- ZrNbBeB3 [P3m1]: r2SCAN bulk modulus B 238 GPa
- WSi2N4 [P63/mmc]: r2SCAN bulk modulus B 112 GPa
- K4CuIn5Se10 [I-4]: r2SCAN+rVV10 bulk modulus B 28 GPa
- MgAl2Ta2O9 [Cc]: r2SCAN bulk modulus B 185 GPa
- Sn2Ge3SiO12 [Cmm2]: r2SCAN bulk modulus B 242 GPa
- Sc4HfTiN6 [C2/m]: r2SCAN bulk modulus B 235 GPa
- MnFeGe2 [P21]: r2SCAN bulk modulus B 92 GPa
- Ti4Re3 [I4/mmm]: PBEsol bulk modulus B 198 GPa
- Nb4C3O2 [P-3m1]: r2SCAN bulk modulus B 103 GPa
- Li3Bi3Te2O12 [Ia-3d]: r2SCAN bulk modulus B 118 GPa
- PdPt2S3 [Pmmm]: r2SCAN bulk modulus B 131 GPa
- Cu4Ti11S24 [R-3]: r2SCAN bulk modulus B 57 GPa
- Ru3OsSi4 [R3]: r2SCAN bulk modulus B 224 GPa
- ScMg4Hf3Ir8 [Pm-3m]: r2SCAN bulk modulus B 193 GPa
- Nb2SiTe4 [P21/c]: r2SCAN+rVV10 bulk modulus B 41 GPa
- Ag2SiTe3 [Cc]: r2SCAN bulk modulus B 42 GPa
- ScAlCO [P-3m1]: r2SCAN+rVV10 bulk modulus B 186 GPa
- Zr9S [Fddd]: r2SCAN bulk modulus B 98 GPa
- PbZrO3 [Pbam]: r2SCAN bulk modulus B 125 GPa; vs observed: bulk modulus = 154 GPa (orthorhombic perovskite)
- Ca2MgN2 [P21/c]: r2SCAN bulk modulus B 63 GPa
- KLiV2Si4O12 [C2/m]: r2SCAN+U bulk modulus B 79 GPa
- SnSe [P21/m]: r2SCAN bulk modulus B 24 GPa; vs observed: SnSe (alpha-SnSe, GeS type, orthorhombic Pnma): bulk modulus = 31.1 GPa (synchrotron powder XRD in DAC)
- HgZnSeS [I212121]: r2SCAN bulk modulus B 62 GPa
- ZnIn2SnP4 [P-42m]: r2SCAN bulk modulus B 71 GPa